DFT results

1. Ca<sub>2</sub>RhAuN (space group P4/mmm): PBEsol volume 18.4 Å³ per atom
2. chalcopyrite silver gallium sulfide (space group I-42d): r2SCAN+D3(BJ)-ATM volume 21.3 Å³ per atom [experiment: volume = 21.30 Å³/atom (diffraction)]
3. SP<sub>2</sub>O<sub>6</sub>F<sub>2</sub> (space group P-3): HSE06+D3 volume 12.4 Å³ per atom
4. ZrScRu2Co4C2 (space group I4/mmm): r2SCAN volume 11.9 Å³ per atom
5. Rb<sub>2</sub>NaInI<sub>4</sub> (space group P2/m): vdW-DF2 volume 47.1 Å³ per atom
6. AgSbSe (space group C2/m): SG4 volume 23.7 Å³ per atom
7. CuCNS (space group P63mc), +1% biaxial strain in the (10-10) plane: PBEsol volume 16.7 Å³ per atom [experiment: unstrained CuCNS (Pbca): volume = 16.53 Å³/atom (diffraction)]
8. Ca2SeTe (space group R-3m): PET-MAD-S 1.6 (machine-learned potential) volume 29.3 Å³ per atom
9. WMoIrCo (space group Pmmm), +2.4% biaxial strain parallel to (001): r2SCAN+SOC volume 14.3 Å³ per atom
10. KGeO<sub>6</sub>I (space group P312), [1-100] axis strained uniaxially by +1.2%: PBEsol0 volume 14.4 Å³ per atom
11. Ta<sub>4</sub>AlGe (space group I422): r2SCAN volume 16.8 Å³ per atom
12. Ba<sub>2</sub>HgTe<sub>2</sub>F<sub>2</sub> (space group P-4m2): PBEsol+D3 volume 26.9 Å³ per atom
13. rhombohedral trinickel diselenide (space group R32): N12 volume 14.5 Å³ per atom [experiment: volume = 15.22 Å³/atom (diffraction)]
14. Si<sub>5</sub>C<sub>3</sub>Sn<sub>2</sub> (space group Imm2): PBEsol volume 15.5 Å³ per atom
15. MgZnSSe (space group R3m), -0.8% biaxial strain parallel to (10-10): PET-OMat-S+D3(BJ) (machine-learned potential) volume 22.3 Å³ per atom
16. Pd<sub>3</sub>CuAg<sub>2</sub>O<sub>6</sub> (space group P2/m): PBEsol+U volume 12.7 Å³ per atom